Simulation summary

GGA-PBE run on ordered Cd0.5Zn0.5Te (No. 115), on the lattice of HgZnTe2 finished: Voigt–Reuss–Hill shear modulus = 17.45 GPa, modulus of elasticity (Hill average) = 45.47 GPa, single-crystal elastic constant C11 = 65.06 GPa, single-crystal elastic constant C12 = 18.41 GPa, single-crystal elastic constant C13 = 31.00 GPa
GGA-PBE run on Hf2CrN3 (P-3m1) (remark: not the ground state) finished: average volume per atom = 10.7 Å³/atom
GGA-PBEsol run on Li4Zr2SiGeO10 (No. 115) finished: me* = 0.94 m0
BLYP run on cubic HfO2 (Fm-3m) (remark: doubtful) finished: me* = 0.90 m0
PET-OMat-S (machine-learned potential) run on PbCdSe2 (No. 156) finished: single-crystal elastic constant C11 = 43.14 GPa, single-crystal elastic constant C12 = 24.85 GPa, single-crystal elastic constant C13 = 27.11 GPa, single-crystal elastic constant C33 = 49.65 GPa, single-crystal elastic constant C44 = -3.82 GPa
rVV10 run on WTa3Se2Te6 (No. 156) (remark: doubtful) finished: average DOS within approximately ±0.4 eV of the Fermi level = 0.606 states/eV per atom
PET-OMat-S (machine-learned potential) run on TiMo2CrB4 (Amm2), -1% biaxial strain in the (100) plane finished: average volume per atom = 9.8 Å³/atom
GGA-PBE run on MnP-type PdSi (Pnma), +4.5% biaxial strain in the (010) plane finished: average DOS within approximately ±0.2 eV of the Fermi level = 0.301 states/eV per atom
PBEsol+SOC run on RhPb (No. 194), on the lattice of RhSn finished: electronic DOS g(EF) = 0.334 states/eV per atom, average vF = 7.779 10⁵ m/s
GGA-PBEsol run on FePdPt2 (No. 139) finished: net spin moment = 0.97 μB per atom
PBE+U run on Ag2MnC2O6 (No. 14) finished: net spin moment = 0.00 μB per atom
GGA-PBE run on ordered PdGe0.25Si0.75 (No. 6) finished: average volume per atom = 15.4 Å³/atom
PET-OMAD-S (machine-learned potential) run on InGaBP3 (No. 156) finished: Voigt–Reuss–Hill shear modulus = 41.51 GPa, modulus of elasticity (Hill average) = 107.1 GPa, single-crystal elastic constant C11 = 130.3 GPa, single-crystal elastic constant C12 = 55.29 GPa, single-crystal elastic constant C13 = 50.65 GPa, single-crystal elastic constant C33 = 206.3 GPa
GGA-PBE run on LuF3 (No. 164), -2.4% uniaxial strain along [0001] (remark: doubtful) finished: lowest optical-branch frequency at the BZ center (negative for an imaginary mode) = 102.9 cm-1
r²SCAN run on Mn (Im-3m) (remark: not the ground state) finished: net spin moment = 1.08 μB per atom
GGA-PBEsol run on PtNi2 (No. 139) finished: average volume per atom = 12.1 Å³/atom
GGA-PBE run on ZrV2N3 (No. 139) finished: mass per unit volume = 6.421 g/cm³, mean nearest-neighbour (NN) spacing = 2.025 Å, length of lattice vector a = 3.058 Å, lattice constant c = 13.01 Å, V-site bond length averaged over the 6 nearest neighbours = 2.160 Å
GGA-PBEsol run on Cs2SnI6 double perovskite, -1% uniaxial strain along [001] finished: average volume per atom = 42.8 Å³/atom; vs observed: unstrained Cs2SnI6 (Fm-3m): volume 43.67 Å³/atom (293 K, diffraction)
DFT-LDA run on rock-salt ZrN (No. 225), +3% biaxial strain in the (001) plane finished: average DOS within approximately ±0.2 eV of the Fermi level = 0.329 states/eV per atom, average vF = 10.11 10⁵ m/s, energy difference ΔE with respect to the unstrained lattice = 40.95 meV per atom, half-trace of the in-plane stress tensor (compression negative) = 17.28 GPa
r²SCAN run on ordered Mg0.2Cd0.8O (No. 119) (remark: doubtful: it includes the strain energy of another functional's geometry) finished: formation energy from the elements = -1.50 eV atom⁻¹
r²SCAN run on hexagonal close-packed Ru finished: average vF = 7.074 10⁵ m/s
GGA-PBEsol run on Ca2H3PO6 (No. 189), +3.6% uniaxial strain along [0001], other dimensions held finished: me* = 0.51 m0
SevenNet-l3i5 (machine-learned potential) run on KSnAs (No. 194) (remark: without LO-TO splitting) finished: maximum zone-center phonon frequency (no LO-TO splitting) = 154 cm-1
MACE-MPA-0 (machine-learned potential) run on MgGeO3 (No. 12), on the lattice of MgSiO3 finished: Voigt–Reuss–Hill shear modulus = 73.13 GPa, modulus of elasticity (Hill average) = 191.6 GPa, Poisson's ratio (Voigt–Reuss–Hill average) = 0.310, polycrystalline longitudinal sound velocity = 7.580 km s⁻¹, polycrystalline transverse sound velocity = 3.979 km s⁻¹, Debye temperature (elastic) = 606.6 K; vs observed: unstrained MgGeO3 (ilmenite structure, R-3): longitudinal speed of sound 7.97 km/s (polycrystal), transverse speed of sound 4.21 km/s (polycrystal)